DFT results

Compound	Space group	System	Method	Volume [Å3/atom]	measured
rhombohedral CY₂	R-3m	under 1.5 GPa	PET-OMAD-S (machine-learned potential)	21.6	CY2 (R-3m) at ambient pressure: volume = 22.71 Å³/atom (diffraction)